Calculated properties

- RbInBiH [R3m]: PET-OMAD-S (machine-learned potential) bulk modulus 20 GPa
- Ta5Cu3 [No. 123]: PET-OMAD-S (machine-learned potential) (remark: without LO-TO splitting) top optical phonon 215 cm⁻¹
- ordered Hf0.5Ti0.5O2 [No. 129], with the lattice vectors of HfZrO4: WC theoretical band gap 1.17 eV [measured: Hf0.5Ti0.5O2 (orthorhombic, Pbcn): optical gap 3.42 eV (film, as deposited, indirect allowed transition, XPS Hf:Ti 0.48:0.52, optical absorption)]
- Ni5GaAs [No. 123]: r²SCAN density 8.727 g/cm³, mean distance to the nearest neighbour 2.372 Å, lattice constant a 3.629 Å, lattice constant c 6.329 Å, mean distance from the Ga site to its 12 nearest neighbours 2.521 Å
- L12 TiCo3 [No. 221]: LDA density of states within about 0.2 eV of the Fermi level 1.453 states/eV per atom, mean Fermi velocity 2.277 10⁵ m/s, largest spin moment on one atom 0.000 μB, spin polarisation near the Fermi level -71.05 %
- cubic TiS2 [Fd-3m]: HSE12s theoretical smallest direct gap 0.332 eV
- Mn2Ga2AlIn [Amm2]: BEEF-vdW net moment 0.48 μB per atom
- Ba2MgN6Ge6O6 [No. 148]: mBJ hole mass (harmonic mean over directions) 3.089 m_e
- BSc3N4 [Imm2]: HSE theoretical smallest direct gap 2.806 eV
- W3Pt2Ni [P4/mmm]: GGA-PBEsol volume 14.4 Å³ per atom
- hexagonal diamond elemental tin [No. 194]: GGA-PBEsol bulk modulus 42 GPa [measured: Sn (tetragonal, I41/amd): bulk modulus 58 GPa (298 K)]
- HgSnBi2 [No. 225]: MACE-MPA-0 (machine-learned potential) lowest optical phonon at the zone centre (negative if imaginary) 47.06 cm⁻¹
- ordered Ti2Zn0.5Cd0.5 [No. 59]: GGA-PBEsol lowest optical phonon at the zone centre (negative if imaginary) 76.59 cm⁻¹
- Co4NiAl3 [P4mm], +3.38% shear strain between [001] and [100]: GGA-PBEsol density of states within about 0.2 eV of the Fermi level 0.592 states/eV per atom, spin polarisation near the Fermi level -26.31 %, largest spin moment on one atom 1.757 μB, energy relative to the unstrained cell 5.509 meV/atom, shear stress 4.464 GPa
- Au3Ag4Cu2Sn3 [No. 156]: r²SCAN lattice constant a 3.102 Å, lattice constant c 26.77 Å, density 11.21 g/cm³, mean distance to the nearest neighbour 2.794 Å
- Pd2CuIn [No. 225]: RPA@r2SCAN energy of formation -0.48 eV per atom
- Ru3AgCo3 [No. 160], with the lattice vectors of Ru3CuCo3: GGA-PBEsol net moment 0.45 μB per atom
- Ga8Te3Se [Amm2]: r²SCAN volume 23.8 Å³ per atom
- Sr2Ti2As2OF2 [I4/mmm], on the lattice of Sr2Ti2Sb2OF2: LDA density of states within about 0.2 eV of the Fermi level 0.435 states/eV per atom
- MnCoSi [No. 189]: MACE-MPA-0 (machine-learned potential) volume 11.8 Å³ per atom [measured: MnCoSi (Pnma): volume 12.34 Å³/atom (diffraction)]
- TaCoRuAl5 [Pmm2]: r²SCAN elastic Debye temperature 400.4 K
- Ga2Al3As5 [Cm]: HSE theoretical band gap 2.10 eV
- CoPtAg2Al4 [No. 99]: r²SCAN bulk modulus 134 GPa
- C5H8Te3 [No. 15]: PET-OMAD-S+D3(BJ) (machine-learned potential) volume 13.2 Å³ per atom
- W2GaC [No. 194]: PET-OMAD-S (machine-learned potential) shear modulus (Hill average) 78.15 GPa, Young's modulus (Hill average) 207.7 GPa, elastic constant C11 265.8 GPa, elastic constant C12 144.0 GPa, elastic constant C13 178.1 GPa, elastic constant C33 305.6 GPa
- rock-salt tantalum monocarbide, -1.2% isotropic strain within the (111) plane: HSE12 volume 10.8 Å³ per atom [measured: unstrained TaC (Fm-3m): volume 11.04 Å³/atom (diffraction)]
- Cu2ZnGa2S5 [Cm]: MACE-MPA-0+D3(BJ) (machine-learned potential) shear modulus (Hill average) 31.24 GPa, Young's modulus (Hill average) 83.03 GPa, Poisson's ratio (Hill average) 0.329, longitudinal speed of sound in a polycrystal 5.299 km/s, transverse speed of sound in a polycrystal 2.675 km/s, elastic Debye temperature 336.3 K
- Cu2ZnGeTe4 [No. 40], +1.5% uniaxial deformation along [010]: SG4 energy relative to the unstrained cell 1.060 meV/atom, uniaxial stress, positive in tension 0.856 GPa
- Ta2MnAu9 [No. 123]: PET-OMat-S (machine-learned potential) shear modulus (Hill average) 14.98 GPa, Young's modulus (Hill average) 43.30 GPa, elastic constant C11 142.0 GPa, elastic constant C12 130.4 GPa, elastic constant C13 120.2 GPa, elastic constant C33 150.2 GPa
- WMo2S2Te4 [No. 156], +1% uniaxial deformation along [11-20]: r2SCAN+D3(BJ) lattice constant a 3.395 Å, lattice constant c 21.01 Å, density 7.479 g/cm³, mean distance to the nearest neighbour 2.615 Å, shortest distance from W to its first shell of neighbours 2.459 Å, longest distance from W to its first shell of neighbours 2.471 Å
- ordered CoPdSb0.5As0.5 [No. 99]: v2-sregTM theoretical band gap 0.00 eV
- Ge3PbC6 [R3m]: HSE density of states within about 0.2 eV of the Fermi level 0.098 states/eV per atom